Crystal & Symmetry & Case & lab value & Theory & Remark & Result \\
\hline
SnZn$_2$Au$_8$ & C2/m & - & - & vdW-DF3-opt2 & doubtful: it includes the strain energy of another functional's geometry & formation energy -0.1 eV per atom \\
Al$_2$In$_3$N$_3$Sb$_2$ & Imm2 & - & - & PET-OMat-S (machine-learned potential) & - & lowest optical phonon at the zone centre (negative if imaginary) 10.11 cm⁻¹ \\
Cd$_4$Y & Pmma & - & - & DFT-PBEsol & - & lowest optical phonon at the zone centre (negative if imaginary) 41.48 cm⁻¹ \\
ordered Ta$_{0.75}$Nb$_{0.25}$ & Cmcm & - & - & DFT-PBEsol & - & volume 18 Å³ per atom \\
ReTa$_3$S$_6$Se$_2$ & Imm2 & -1.5% biaxial strain in the (010) plane & - & DFT (r2SCAN) & - & density of states within about 0.4 eV of the Fermi level 0.329 states/eV per atom \\
HgCd2S2Te & P3m1 & - & - & HSE03 & - & calculated band gap 0.0 eV \\
Sn$_6$AuPd$_3$ & R$\bar{3}$m & - & - & DFT-PBEsol & - & volume 22 Å³ per atom \\
L12 Cu3Au & Pm-3m & - & volume = 13.08 Å³/atom (diffraction) & optB86b-vdW & - & volume 13 Å³ per atom \\
Al$_2$Ga$_2$As$_3$Sb & P3m1 & - & - & DFT (LDA) & - & volume 24 Å³ per atom \\
BiIn & Fm$\bar{3}$m & - & BiIn (P4/nmm): volume = 29.88 Å³/atom (diffraction) & DFT (r2SCAN) & - & volume 31 Å³ per atom \\
TaKF$_6$ & R$\bar{3}$m & - & - & hybrid DFT (HSE06) & - & density 3.874 g/cm³; mean distance to the nearest neighbour 2.065 Å; lattice constant a 5.614 Å; lattice constant c 15.74 Å; mean distance from the K site to its 12 nearest neighbours 3.187 Å \\
MgPt4Ni2Pd2 & Imm2 & - & - & DFT (r2SCAN) & - & lattice constant a 3.831 Å; lattice constant b 8.240 Å; lattice constant c 8.175 Å; density 14.61 g/cm³; mean distance to the nearest neighbour 2.657 Å \\
CoIrHf$_6$ & I4/mmm & - & - & DFT-PBEsol & - & density of states within about 0.2 eV of the Fermi level 0.960 states/eV per atom; spin polarisation near the Fermi level -9.72 %; largest spin moment on one atom 0.867 μB \\
BiMgRbCl$_6$ & P312 & at 1.5 GPa & - & DFT-PBEsol & - & onset of strong absorption (10 per μm) 4.083 eV; reflectance at 589 nm 11.71 %; refractive index at 589 nm 2.041; extinction coefficient at 589 nm 0.000; refractive index at 193 nm 1.241; extinction coefficient at 193 nm 0.647 \\
Au$_3$Pt$_2$ & I4/mmm & - & - & DFT (r2SCAN) & - & density of states within about 0.2 eV of the Fermi level 0.472 states/eV per atom; shear modulus (Hill average) 34.04 GPa; Young's modulus (Hill average) 96.52 GPa; elastic constant C11 258.9 GPa; elastic constant C12 153.8 GPa; elastic constant C13 177.4 GPa \\
ordered ZnS0.25Se0.25Te0.5 & P-4m2 & - & - & DFT-PBEsol & - & volume 24 Å³ per atom \\
W2Pt2S3Se5 & Pm & - & - & GFN1-xTB (tight binding) & doubtful: it relaxed to a cell whose proportions differ from the given one's by over 8% & volume 18 Å³ per atom \\
NbSi$_2$O$_6$ & P$\bar{3}$1m & +1.5% uniaxial strain along [0001] & - & SCAN+rVV10 & - & calculated band gap 0.0 eV \\
Bi$_2$SrS$_4$ & R$\bar{3}$m & R-3m order with 20% unlike pairs & - & r²SCAN+D3(BJ) & - & volume 26 Å³ per atom \\
UKCsBr$_6$ & F$\bar{4}$3m & - & - & r²SCAN-L & doubtful & spin polarisation near the Fermi level 100 % \\
VTaNa$_2$S$_4$ & P$\bar{6}$ & - & - & hybrid DFT (HSE06) & - & onset of strong absorption (10 per μm) 1.867 eV; reflectance at 589 nm 38.00 %; refractive index at 589 nm 3.924; refractive index at 193 nm 2.357; extinction coefficient at 193 nm 1.690 \\
PdHgF6 & R-3 & - & - & WC & - & lowest optical phonon at the zone centre (negative if imaginary) 101.2 cm⁻¹ \\
Co$_2$MgB$_2$ & I4/mmm & - & - & DFT-PBEsol & - & lattice constant a 3.429 Å; lattice constant c 8.127 Å; density 5.693 g/cm³; mean distance to the nearest neighbour 2.097 Å \\
C18H10O4 & P-1 & - & - & rVV10 & without LO-TO splitting & highest zone-center phonon frequency 3120 cm⁻¹ \\